DFT results

Within rSCAN, In2AsP (P3m1) (+2% biaxial strain in the (0001) plane) is found to have an energy relative to the unstrained cell of 8.086 meV/atom and a mean in-plane stress, positive in tension of 2.560 GPa. Within GGA-PBEsol, NaZnP (P4/nmm) (+3% uniaxial strain along [001], other dimensions held) is found to have a mean distance to the nearest neighbour of 2.660 Å, a shortest distance from P to its first shell of neighbours of 2.483 Å and a longest distance from P to its first shell of neighbours of 2.483 Å. Within GW (G0W0 from LDA), ZnBe<sub>2</sub>N<sub>2</sub> (#164) is found to have a calculated band gap of 4.78 eV. Experiment gives unstrained NiPt (disordered, Fm-3m) a saturation moment per atom of 0.25 μB (disordered, vibrating sample magnetometer). NiPt (#187) (+2.4% uniaxial strain along [0001]) was studied in GGA-PBEsol, where its net moment equals 0.54 μB per atom. Within MACE-MPA-0 (machine-learned potential), CoNiIn2 (P4/mmm) (-1.6% biaxial strain in the (001) plane) is found to have a lowest optical phonon at the zone centre (negative if imaginary) of 104.4 cm⁻¹. WNbSi<sub>2</sub> (#71) was studied in optB88-vdW, where its calculated band gap equals 0.00 eV. Ta2VMoP4 (Pm) (+1% uniaxial strain along [010]) was studied in PET-OMAD-S (machine-learned potential), where its volume equals 14.8 Å³ per atom. Sn<sub>3</sub>C<sub>2</sub>Ge (#156) was studied in TPSS (remark: doubtful: it includes the strain energy of another functional's geometry), where its energy of formation equals 0.66 eV per atom. Within r²SCAN, PdAu<sub>3</sub>Sn (#156) (-0.75% biaxial strain in the (0001) plane) is found to have a density of states within about 0.2 eV of the Fermi level of 0.410 states/eV per atom, an energy relative to the unstrained cell of 0.896 meV/atom and a mean in-plane stress, positive in tension of -0.997 GPa. Co<sub>2</sub>WMoO<sub>8</sub> (#12) was studied in PBE+U, where its net moment equals 0.50 μB per atom. PdNi<sub>3</sub>Si<sub>2</sub> (#164) was studied in SevenNet-0 (machine-learned potential), where its energy of formation equals -0.55 eV per atom. β-Li3PO4 (Pmn21) was studied in rSCAN, where its mean electron mass equals 0.60 electron masses. ZnCdNi<sub>4</sub>O<sub>8</sub> (#216) was studied in CHGNet 0.3.0 (machine-learned potential), where its volume equals 11.0 Å³ per atom. BiTiO<sub>3</sub> (#221) was studied in MACE-MPA-0 (machine-learned potential), where its shear modulus (Hill average) equals 63.73 GPa, its Young's modulus (Hill average) equals 171.2 GPa, its elastic constant C11 equals 280.3 GPa, its elastic constant C12 equals 133.0 GPa, its elastic constant C44 equals 57.86 GPa and its Poisson's ratio (Hill average) equals 0.343. Ge<sub>2</sub>OF<sub>2</sub> (#12) was studied in r2SCAN+rVV10, where its lattice constant a equals 8.625 Å, its lattice constant c equals 4.755 Å, its density equals 4.277 g/cm³, its β of the conventional cell equals 100.5 ° and its shortest distance from Ge to its first shell of neighbours equals 1.893 Å. AgLi<sub>7</sub>O<sub>4</sub> (#166) was studied in GGA-PBEsol (remark: without LO-TO splitting), where its top optical phonon equals 825 cm⁻¹. Na<sub>2</sub>GeO<sub>3</sub> (#36) was studied in GGA-PBEsol, where its hole mass (harmonic mean over directions) equals 3.266 m_e. Within r²SCAN, Rb3As5O9 (P31m) is found to have a bulk modulus of 16 GPa. Li<sub>2</sub>W<sub>2</sub>O<sub>7</sub> (#2) (-1% biaxial strain in the (001) plane) was studied in GGA-PBEsol, where its energy relative to the unstrained cell equals 1.190 meV/atom and its mean in-plane stress, positive in tension equals -1.170 GPa. Within GGA-PBE, Rb<sub>5</sub>NaSe<sub>3</sub> (#189) is found to have a calculated smallest direct gap of 1.084 eV. Nb4VSe8 (P63/mmc) (at 8 GPa) was studied in r2SCAN+D3(BJ), where its net moment equals 0.14 μB per atom. Within GGA-PBE, FeCo<sub>2</sub>NiB<sub>4</sub> (#6) (-3% biaxial strain in the (100) plane) is found to have a longest distance from Ni to its first shell of neighbours of 2.154 Å and a strain normal to the (100) plane of 2.905 %. Within optB88-vdW, luberoite (Pt<sub>5</sub>Se<sub>4</sub>) is found to have a density of states within about 0.4 eV of the Fermi level of 0.334 states/eV per atom. Within GGA-PBEsol, Pd<sub>4</sub>Co<sub>2</sub>Si<sub>3</sub> (#38) (spins alternating (010) planes) is found to have a net moment of 0.00 μB per atom. Within GGA-PBE, HfNbCN (#156) is found to have a volume of 11.5 Å³ per atom. Measurements on FeGe (B35-type hexagonal kagome (CoSn type), P6/mmm) find an ordered moment of 1.5 μB (single crystal, for Fe, neutron scattering). hexagonal FeGe (spins ferromagnetic) was studied in r²SCAN, where its density of states within about 0.4 eV of the Fermi level equals 0.561 states/eV per atom, its spin polarisation near the Fermi level equals -5.16 % and its largest spin moment on one atom equals 2.145 μB. rock-salt ScN (+1.5% uniaxial strain along [001]) was studied in WC, where its density of states within about 0.2 eV of the Fermi level equals 0.026 states/eV per atom, its energy relative to the unstrained cell equals 2.789 meV/atom and its uniaxial stress, positive in tension equals 5.257 GPa. VSe (#194) (on the lattice of NiSe) was studied in GGA-PBEsol, where its net moment equals 0.57 μB per atom. V<sub>2</sub>CN (#166) was studied in r²SCAN, where its density of states within about 0.2 eV of the Fermi level equals 0.514 states/eV per atom and its mean Fermi velocity equals 3.953 10⁵ m/s. MgZnGeO<sub>4</sub> (#24) (+2.4% uniaxial strain along [010]) was studied in HSE06@PBE, where its calculated smallest direct gap equals 4.253 eV. Within GGA-PBE, CdZn<sub>11</sub> (#25) (-0.5% biaxial strain in the (100) plane) is found to have a lattice constant a of 2.805 Å, a lattice constant b of 13.83 Å, a lattice constant c of 4.818 Å, a density of 7.387 g/cm³, a mean distance to the nearest neighbour of 2.742 Å and a shortest distance from Cd to its first shell of neighbours of 2.785 Å. In<sub>2</sub>Ga<sub>2</sub>AlN<sub>5</sub> (#20) was studied in GFN1-xTB (tight binding), where its shear modulus (Hill average) equals 40.10 GPa, its Young's modulus (Hill average) equals 104.7 GPa, its highest zone-centre vibration of the computed cell equals 499.3 cm⁻¹, its energy relative to the Imm2 order equals -5.812 meV/atom, its Poisson's ratio (Hill average) equals 0.305 and its Vickers hardness (empirical estimate) equals 6.054 GPa.